First-principles data

Calculations on Zr2Co2Ag (Immm) with PBEsol (remark: without LO-TO splitting) yield a highest phonon wavenumber at q = 0 (without LO–TO splitting) of 280 cm^-1.
With PBEsol, we obtain for Co2GaGe (Fm-3m) (+3% (001) biaxial strain) (remark: without LO-TO splitting) a highest phonon wavenumber at q = 0 (without LO–TO splitting) of 219 cm^-1.
With PBEsol, we obtain for Lu3Ni2O6 (I4/mmm) (remark: without LO-TO splitting) a highest phonon wavenumber at q = 0 (without LO–TO splitting) of 649 cm^-1.
Calculations on PbSnSSe (Pmm2) with PET-OMAD-S (machine-learned potential) (remark: without LO-TO splitting) yield a highest phonon wavenumber at q = 0 (without LO–TO splitting) of 144 cm^-1.
Calculations on TiPt5 (Cmmm) (constrained to the TiRu5 lattice) with PBEsol (remark: without LO-TO splitting) yield a highest phonon wavenumber at q = 0 (without LO–TO splitting) of 274 cm^-1.
Calculations on B2 CoFe (Pm-3m) (+2.4% biaxial strain in the (110) plane, other dimensions held) with HISS (remark: without LO-TO splitting) yield a highest phonon wavenumber at q = 0 (without LO–TO splitting) of 278 cm^-1.
With HSE06, we obtain for AlB2-type ZrB2 (-1% (10-10) biaxial strain) (remark: without LO-TO splitting) a highest phonon wavenumber at q = 0 (without LO–TO splitting) of 830 cm^-1.
Calculations on MgCdSeTe (R3m) with PBEsol (remark: without LO-TO splitting) yield a highest phonon wavenumber at q = 0 (without LO–TO splitting) of 245 cm^-1.
Calculations on WCo3Al2 (P4/mmm) with HSE06 (remark: without LO-TO splitting) yield a highest phonon wavenumber at q = 0 (without LO–TO splitting) of 432 cm^-1.
Experiment gives unstrained CuInS2 (I-42d) a highest zone-centre phonon of 328 cm⁻¹ (infrared spectroscopy). Calculations on chalcopyrite CuInS2 (I-42d) (-1.5% (001) biaxial strain) with r2SCAN (remark: without LO-TO splitting) yield a highest phonon wavenumber at q = 0 (without LO–TO splitting) of 326 cm^-1.
Calculations on Mg4ZnS3Se2 (R3m) (under biaxial strain of +1% in the (0001) plane, other dimensions fixed) with r2SCAN (remark: without LO-TO splitting) yield a highest phonon wavenumber at q = 0 (without LO–TO splitting) of 394 cm^-1.
Calculations on MgYPdGa (F-43m) with r2SCAN (remark: without LO-TO splitting) yield a highest phonon wavenumber at q = 0 (without LO–TO splitting) of 225 cm^-1.
With Tersoff (force field), we obtain for Ge3Si5 (R3m) (uniaxially strained by -0.8% along [0001]) (remark: without LO-TO splitting) a highest phonon wavenumber at q = 0 (without LO–TO splitting) of 515 cm^-1.
Calculations on CdHfSb (P4/nmm) (constrained to the ZnHfSb lattice) with PET-OMat-S (machine-learned potential) (remark: without LO-TO splitting) yield a highest phonon wavenumber at q = 0 (without LO–TO splitting) of 203 cm^-1.
Calculations on TiNiSi (P63mc) with PET-OMat-S (machine-learned potential) (remark: without LO-TO splitting) yield a highest phonon wavenumber at q = 0 (without LO–TO splitting) of 377 cm^-1.
With MACE-MPA-0 (machine-learned potential), we obtain for LaAuSi (I-4m2) (remark: without LO-TO splitting) a highest phonon wavenumber at q = 0 (without LO–TO splitting) of 350 cm^-1.
With PET-OMAD-S (machine-learned potential), we obtain for Pd2CuSn4 (R-3m) (remark: without LO-TO splitting) a highest phonon wavenumber at q = 0 (without LO–TO splitting) of 224 cm^-1.
Calculations on Li3LaAs2 (P-3m1) with LC-ωPBE (remark: without LO-TO splitting) yield a highest phonon wavenumber at q = 0 (without LO–TO splitting) of 426 cm^-1.
Calculations on Mg6AuGa (I4/mmm) with PBEsol (remark: without LO-TO splitting) yield a highest phonon wavenumber at q = 0 (without LO–TO splitting) of 256 cm^-1.
Calculations on HfZrSe3Te (P3m1) (uniaxially strained by -1.5% along [1-100]) with rVV10 (remark: without LO-TO splitting) yield a highest phonon wavenumber at q = 0 (without LO–TO splitting) of 239 cm^-1.
Calculations on HfCo2Cu (P4/mmm) with r2SCAN (remark: without LO-TO splitting) yield a highest phonon wavenumber at q = 0 (without LO–TO splitting) of 261 cm^-1.
Calculations on Zr3N2 (R3m) with PET-MAD-S 1.6 (machine-learned potential) (remark: without LO-TO splitting) yield a highest phonon wavenumber at q = 0 (without LO–TO splitting) of 566 cm^-1.
With rVV10, we obtain for InGa3Te2Se2 (R3m) (under biaxial strain of +1% in the (0001) plane, other dimensions fixed) (remark: without LO-TO splitting) a highest phonon wavenumber at q = 0 (without LO–TO splitting) of 260 cm^-1.
With PET-OMat-S (machine-learned potential), we obtain for In2Ga4P3As3 (P3m1) (remark: without LO-TO splitting) a highest phonon wavenumber at q = 0 (without LO–TO splitting) of 351 cm^-1.